First-principles data

Task: estimate the r²SCAN+rVV10 result for Ba₃B₂S₆ in C2/c, monoclinic (calculated at 600 K).
Answer: grain-interior phonon thermal conductivity parallel to a at 100 nm grain size 0.88 W/(m K), grain-interior phonon thermal conductivity parallel to b at 100 nm grain size 0.77 W/(m K) and intragranular κ_lat along the c axis (grain size 100 nm) 0.67 W/(m K)

Q: What does r²SCAN+rVV10 and r²SCAN give for t-tellurium?
A: The max. longitudinal piezo coefficient e is 1.06 C/m², the maximum longitudinal piezoelectric strain coefficient is 61.5 pC/N, the maximum shear piezoelectric charge constant is 126 pC/N, the hydrostatic piezoelectric strain coefficient (magnitude) is 0.0 pC/N, the highest longitudinal piezoelectric coefficient g is 135 mV m/N and the highest thickness coupling coefficient k_t² is 9.1 %.

Q: What does r2SCAN give for IrSbTe in P2₁3, cubic (remark: without LO-TO splitting)?
A: The top zone-centre optical mode is 207 cm-1.

Task: estimate the r2SCAN result for Na₄OBr₂ in I4/mmm, tetragonal.
Answer: rms atomic displacement of sodium per Cartesian direction at 298 K 0.160 angstrom, rms atomic displacement of oxygen per Cartesian direction at 298 K 0.105 angstrom and rms atomic displacement of bromine per Cartesian direction at 298 K 0.141 angstrom

Q: What does r2SCAN give for Pb₃Zn₃WO₆(PO₄)₂ in P321, trigonal?
A: The lead phonon band centre is 71 cm-1, the zinc phonon band centre is 186 cm-1, the tungsten phonon band centre is 178 cm-1, the phosphorus phonon band centre is 621 cm-1 and the oxygen phonon band centre is 457 cm-1.

Q: What does r2SCAN give for SrSnO3 in R-3c (remark: has imaginary modes)?
A: The phonon cut-off frequency ν_max is 767 cm-1.

Task: estimate the HSE06 with spin–orbit coupling result for electrons as charge carriers in BaZnOTe in P6₃mc, hexagonal.
Answer: peak τ-scaled power factor σS²/τ at room temperature 15 ×10¹⁰ W/(m K² s), peak τ-scaled power factor σS²/τ at 600 K 44 ×10¹⁰ W/(m K² s) and peak τ-scaled power factor σS²/τ at 900 K 78 ×10¹⁰ W/(m K² s)

Task: estimate the r2SCAN result for FeSeS in P2₁/c, monoclinic (calculated at 600 K).
Answer: grain-interior phonon thermal conductivity parallel to a at 100 nm grain size 7.9 W/(m K), grain-interior phonon thermal conductivity parallel to b at 100 nm grain size 8.4 W/(m K) and intragranular κ_lat along the c axis (grain size 100 nm) 8.7 W/(m K)

Q: What does r2SCAN give for KTb₂CuS₄ in Cmcm, orthorhombic (calculated at 300 K)?
A: The phonon frequency below which 50% of the heat is carried for a grain size of 100 nm is 55 cm-1 and the phonon frequency below which 90% of the heat is carried for a grain size of 100 nm is 105 cm-1.

Task: estimate the r2SCAN result for Sr(BF₄)(PF₆) in P-62m, hexagonal (remark: signs depend on the cell's orientation).
Answer: second-order NLO tensor element d11 0.01 pm/V

Q: What does r2SCAN give for TaMnCoGa in F-43m, cubic?
A: The average phonon frequency is 210 cm-1, the Debye temperature from the first moment of the phonon density of states is 404 K, the largest phonon band gap is 0 cm-1, the E_ZPE is 39.1 meV per atom and the isochoric specific heat capacity (298 K) is 0.250 kJ/(kg K).

Task: estimate the r²SCAN and HSE06 result for CaCuO₂ in Cmcm, orthorhombic.
Answer: maximum polar LO phonon wavenumber 697 cm-1

Task: estimate the PBEsol with spin–orbit coupling result for TiNiIrZn in I-4m2, tetragonal.
Answer: temperature coefficient of resistivity at room temperature 0.37 % per K, volume resistivity at 77 K 1.9 uOhm cm, 8 nm wire resistivity at room temperature along the best of three axes 6.5 uOhm cm, 300 K current-weighted mean free path of conduction electrons 9.6 nm, τ_Drude (300 K) 19 fs and Wiedemann–Franz electronic thermal conductivity at room temperature 58 W/(m K)

Q: What does r2SCAN give for urusovite CuAlO(AsO₄) (calculated at 300 K)?
A: The phonon frequency below which 50% of the heat is carried for a grain size of 100 nm is 69 cm-1 and the phonon frequency below which 90% of the heat is carried for a grain size of 100 nm is 235 cm-1.

As measured, SrRuO3 (Pnma) has a Debye temperature of 448 K (polycrystal, from elastic constants, speeds of sound).
Q: What does r2SCAN give for monostrontium ruthenate (SrRuO₃) in P2₁/m, monoclinic?
A: The phonon cut-off frequency ν_max is 826 cm-1, the maximum longitudinal phonon frequency at the Gamma point is 826 cm-1, the average phonon frequency is 335 cm-1, the Debye temperature from the first moment of the phonon density of states is 643 K, the largest phonon band gap is 143 cm-1 and the E_ZPE is 62.4 meV per atom.

In the lab, Cu[B(OH)4]Cl (P4/n) shows a density of 2.81 g/cm³ (bandylite, from X-ray cell).
Q: What does r2SCAN give for Cu[B(OH)₄]Cl in P4/n, tetragonal?
A: The ΔE_hull is 3 meV per atom, the cohesive energy (E_coh) is 4.26 eV/atom and the mass per unit volume is 2.77 g cm⁻³.